{"compound": "CuI, doped with 10^15.1 cm⁻³ Li, grown at 300 °C with anion share 1", "method": "VASP (PBEsol with hybrid band edges)", "base-10 logarithm of the hole concentration per cm³": 19.34, "log₁₀ of the charge carried by compensating defects in e per cm³": 17.39, "log₁₀ solid solubility (cm⁻³)": 21.36, "chemical potential excess over saturation [eV]": -0.712}
{"compound": "KCu2S2", "space_group": "#139", "method": "GGA-PBE", "volume per atom [Å3/atom]": 20}
{"compound": "MgAl2S4 (magnesium thioaluminate)", "space_group": "#11", "method": "r²SCAN", "magnetic moment [Bohr magnetons per atom]": 0.0}
{"compound": "Cu2As", "space_group": "#189", "measured": "Cu2As (P4/nmm): volume 14.21 Å³/atom (diffraction)", "method": "r²SCAN", "volume per atom [Å3/atom]": 14}
{"compound": "LaAu", "space_group": "Pm-3m", "system": "(111) surface", "method": "GGA-PBE", "vacuum work function [eV]": 2.8}
{"compound": "Ba4Pd11Cd2", "space_group": "#12", "method": "r²SCAN", "magnetic moment [Bohr magnetons per atom]": 0.0}
{"compound": "F–Si(μ-O)Si–OH surface dimer (strain ε = −1%)", "method": "GGA-PBE", "destabilisation due to strain and steric congestion [eV per dimer]": -0.25, "ionisation energy I [eV]": 5.92}
{"compound": "CeNiSi", "space_group": "#109", "method": "r²SCAN", "volumetric mass density [g/cm³]": 6.65, "E_hull (compound itself excluded from the hull) [meV/atom]": 3, "cohesive energy of the solid [eV per atom]": 5.17, "density of states at the Fermi level [per eV per atom]": 1.29}
{"compound": "RbNdO2", "space_group": "#166", "method": "r²SCAN", "remark": "4f moments left out", "magnetic moment [Bohr magnetons per atom]": 0.0}
{"compound": "orthorhombic yttrium orthoaluminate", "method": "r²SCAN", "self-trapping energy of the hole polaron [eV]": 0.50, "hole polaron level above the VBM [eV]": 1.75}
{"compound": "CaGaSi", "space_group": "#109", "method": "r²SCAN", "volume per atom [Å3/atom]": 21}
{"compound": "tr3-calcium disilicide", "measured": "CaSi2 (P-3m1): volume 22.25 Å³/atom (diffraction)", "method": "r²SCAN", "volume per atom [Å3/atom]": 22}